With DFT (PBEsol), we obtain for the (100) surface plane of Ta₂RuPt (space group I4/mmm, tetragonal) (slab thickness = 4.0 Å) a computed band gap of 0.00 eV.
With PBEsol+DMFT, we obtain for TiAu₉ (space group C2/m, monoclinic) a computed band gap of 0.00 eV.
With hybrid DFT (HSE06), we obtain for the (11-20) surface plane of BaOsF₆ (space group R-3m, rhombohedral) (slab thickness = 7.5 Å) a computed band gap of 2.23 eV.
With r2SCAN+D3(BJ)-ATM, we obtain for the (110) surface plane of Ca₄Al₂N (space group I4₁/amd, tetragonal) (slab thickness = 6.8 Å) a computed band gap of 0.00 eV.
With DFT (r2SCAN), we obtain for SrPdSe₂ (space group Cmcm, orthorhombic) a computed band gap of 0.39 eV.
With hybrid DFT (HSE06), we obtain for CsPbI₃ (space group Cmcm, orthorhombic) a computed band gap of 3.12 eV.
Calculations on WReS₃Se (space group Cm, monoclinic) with DFT (r2SCAN) yield a computed band gap of 0.00 eV.
Calculations on the (101) surface plane of Rb₂ZrCl₄Br₂ (space group I4/m, tetragonal) (slab thickness = 6.0 Å) with HSE12 yield a computed band gap of 5.08 eV. As measured, bulk Rb2ZrCl4Br2 (alloy, Fm-3m) has an optical gap of 3.78 eV (optical band gap).
With DFT (r2SCAN), we obtain for the (100) surface plane of Cd₅Se₂Te₃ (space group Imm2, orthorhombic) (slab thickness = 9.0 Å) a computed band gap of 1.81 eV. As measured, bulk CdSe0.4Te0.6 (alloy) has a band gap of 1.32 eV (minimum of gap versus composition).
Calculations on HfZr₇Fe₂Ni₂As₄ (space group Cm, monoclinic) with DFT (PBEsol) yield a computed band gap of 0.00 eV.
With hybrid DFT (HSE06), we obtain for the (001) surface plane of Ta₃Al₂C (space group P4₁32, cubic) (slab thickness = 3.5 Å) a computed band gap of 0.00 eV.
Calculations on ZrTiO4 (space group P-421m) with GW (G0W0@r2SCAN) yield a computed band gap of 3.94 eV. Experiment gives ZrTiO4 (alloy, Pbcn) a band gap of 3.65 eV (diffuse reflectance at room temperature).
With DFT (r2SCAN), we obtain for the (10-10) surface plane of AuBi₂Sb (space group R-3m, rhombohedral) (slab thickness = 3.7 Å) a computed band gap of 0.00 eV.
With hybrid DFT (HSE06), we obtain for TaTcIrAl (space group F-43m) (remark: doubtful) a computed band gap of 0.31 eV.
Calculations on the (0001) surface plane of MnNi₃ (space group P6₃/mmc, hexagonal) (slab thickness = 4.0 Å) with HISS yield a computed band gap of 0.00 eV. Experiment gives bulk MnNi3 (ordered fcc, Pm-3m) a band gap of 0 eV (metallic, no gap).
Calculations on a (11-20) film of V2AlC (about 7 Å thick (on the ordered crystal's own axes), with Si for the outermost Al) with hybrid DFT (HSE06) yield a computed band gap of 0.00 eV.
Calculations on Rb₂TiBr₂Cl₄ (space group I4/mmm, tetragonal) with TASK yield a computed band gap of 2.50 eV.
With WC, we obtain for Mg₄Ag₄Bi₃Sb (space group I4mm, tetragonal) a computed band gap of 0.00 eV.
Calculations on the (110) surface plane of CaNbO₄ (space group P-1, triclinic) (slab thickness = 7.5 Å) with DFT (PBEsol) yield a computed band gap of 2.86 eV.
With hybrid DFT (HSE06), we obtain for the (100) surface plane of UIr₂Si₂ (space group P4/nmm, tetragonal) (slab thickness = 8.1 Å) (remark: not the ground state) a computed band gap of 0.00 eV. Measurements on bulk UIr2Si2 (CaBe2Ge2 type, P4/nmm) find a band gap of 0 eV (a metal, no gap).
With DFT-LDA, we obtain for a sheet of HRhS2 (space group Pmn21) (2 layers) a computed band gap of 0.47 eV.
Calculations on BaNiCu₂ (space group R-3m, rhombohedral) with hybrid DFT (HSE06) yield a computed band gap of 0.00 eV.
With DFT (r2SCAN), we obtain for the (110) surface plane of HfVAu₄ (space group P4/mmm, tetragonal) (slab thickness = 7.4 Å) a computed band gap of 0.00 eV.
Calculations on the (101) surface plane of Ba₃Lu₂O₆ (space group I4/mmm, tetragonal) (slab thickness = 12.6 Å) with HISS+SOC yield a computed band gap of 4.44 eV.
With vdW-DF2, we obtain for the (100) surface plane of V₇Ru (space group I4/mmm, tetragonal) (slab thickness = 4.2 Å) a computed band gap of 0.00 eV.
Calculations on Pt₄Ag (space group I4/m, tetragonal) with v2-sregTM yield a computed band gap of 0.00 eV.
Calculations on the (100) surface plane of LaNiGe₃ (space group I4mm, tetragonal) (slab thickness = 6.6 Å) with HISS yield a computed band gap of 0.00 eV.
Calculations on the (110) surface of ScPt5Zn4 (space group P4/mmm) (6.1 Å film) with vdW-DF-C09 yield a computed band gap of 0.00 eV.
With hybrid DFT (HSE06), we obtain for Nb₂O₃ (space group R-3, rhombohedral) a computed band gap of 0.60 eV.
With SG4, we obtain for an isolated sheet of HfNb₂Se₆ (space group C2/m, monoclinic) (1L) a computed band gap of 0.00 eV.
With r2SCAN+rVV10, we obtain for NbSe₃ (space group P2₁/m, monoclinic) a computed band gap of 0.00 eV.
With hybrid DFT (HSE06), we obtain for a (10-10)-oriented film of HfNbCSn (approx. thickness 8 Å, Ge instead of the outermost Sn) a computed band gap of 0.00 eV.